First-principles data

KReO4 in I41/a | DFT-r2SCAN | ΔHf: -2.05 eV atom⁻¹; vs expt.: formation enthalpy -264.02 kcal/mol, or -1.9082 eV/atom (298 K)
monoclinic RuHg₆Ag₁₆NaSi₈O₃₂ in C2, monoclinic | r²SCANh | ΔHf: -1.29 eV atom⁻¹
rhombohedral Ga₅La₂Sr in R3̄m, rhombohedral | r²SCAN+rVV10 | ΔHf: -0.74 eV atom⁻¹
triclinic Hf₁₁NiO₂₄ in P1̄, triclinic | r²SCAN+U | ΔHf: -3.59 eV atom⁻¹
trigonal GaIn₂Te₃ in P3̄m1, trigonal | r²SCAN+rVV10 | ΔHf: -0.42 eV atom⁻¹
monoclinic SbAsOSeS in P2₁/c, monoclinic | r²SCAN+D4 | ΔHf: -0.55 eV atom⁻¹
monoclinic Sn₄Cu₂Ni in C2/m, monoclinic | DFT-r2SCAN | ΔHf: -0.02 eV atom⁻¹
triclinic Sn₇Ti₃ScSbO₁₆ in P1, triclinic | DFT-r2SCAN | ΔHf: -2.22 eV atom⁻¹
NaNbTe2 in R3m | r²SCAN+rVV10 | ΔHf: -0.76 eV atom⁻¹
orthorhombic W₂Te₃Se in Cmce, orthorhombic | r²SCAN+rVV10 | ΔHf: -0.20 eV atom⁻¹
Y5Ir13 in P-6m2 | DFT-r2SCAN | ΔHf: -0.74 eV atom⁻¹
monoclinic GeSi₁₇C₁₈ in Pm, monoclinic | HSE06+D3 | ΔHf: -0.31 eV atom⁻¹
Sr4Ru3O12 in R-3 | DFT-r2SCAN | ΔHf: -2.06 eV atom⁻¹
orthorhombic MoBa₂O₅ in Pnma, orthorhombic | r²SCAN+U | ΔHf: -2.77 eV atom⁻¹
rhombohedral ZnB₂O₄ in R3̄, rhombohedral | DFT-r2SCAN | ΔHf: -2.27 eV atom⁻¹
triclinic Mo₄TaSc₃O₂₀ in P1̄, triclinic | r²SCAN+U | ΔHf: -2.45 eV atom⁻¹
tetragonal Bi₅Sc₉O₅ in P4/n, tetragonal | r²SCAN+rVV10 | ΔHf: -2.16 eV atom⁻¹
monoclinic In₂LuTl₃Se₆ in C2/m, monoclinic | r²SCAN+rVV10 | ΔHf: -0.92 eV atom⁻¹
orthorhombic Cu₂Y₂O₅ in Pna2₁, orthorhombic | r²SCAN+U | ΔHf: -2.54 eV atom⁻¹; vs expt.: formation enthalpy -2210 kJ/mol (powder, 298.15 K)
orthorhombic AgNdLi₂OTeS in Pmmn, orthorhombic | r²SCAN+rVV10 | ΔHf: -1.76 eV atom⁻¹
tetragonal NiAc₂O₄ in I4/mmm, tetragonal | r²SCAN+U | ΔHf: -3.01 eV atom⁻¹
rhombohedral Al₅AgS₈ in R3̄m, rhombohedral | r²SCAN+rVV10 | ΔHf: -1.16 eV atom⁻¹
cubic InBi₈Ag₇Cs₁₆Br₄₈ in Fm3̄m, cubic | HSEsol | ΔHf: -1.24 eV atom⁻¹
trigonal MnGeTeO₆ in P312, trigonal | r²SCAN+U | ΔHf: -1.67 eV atom⁻¹
triclinic Ta₄₈Ge₁₅Sb in P1, triclinic | DFT-r2SCAN | ΔHf: -0.30 eV atom⁻¹
CaY4Ge4Te in Pmmn | DFT-r2SCAN | ΔHf: -1.10 eV atom⁻¹
Rb2Sr2GeNb2O10 in I4mm | DFT-r2SCAN | ΔHf: -2.68 eV atom⁻¹
GaMoO3 in C2/c | r²SCAN+U | ΔHf: -1.97 eV atom⁻¹
hexagonal SnCu₃ in P6₃/mmc, hexagonal | r²SCAN+rVV10 | ΔHf: 0.01 eV atom⁻¹; vs expt.: SnCu3 (phase not stated): formation enthalpy -8 kcal/mol, or -0.087 eV/atom (298 K)
monoclinic CaHg₂Cd₂O₅HCl in C2/m, monoclinic | HSE06+D3 | ΔHf: -1.24 eV atom⁻¹
trigonal AlSi₂C₂N in P3m1, trigonal | DFT-r2SCAN | ΔHf: -0.71 eV atom⁻¹
La10O10TeSe4 in P-3m1 | DFT-r2SCAN | ΔHf: -3.35 eV atom⁻¹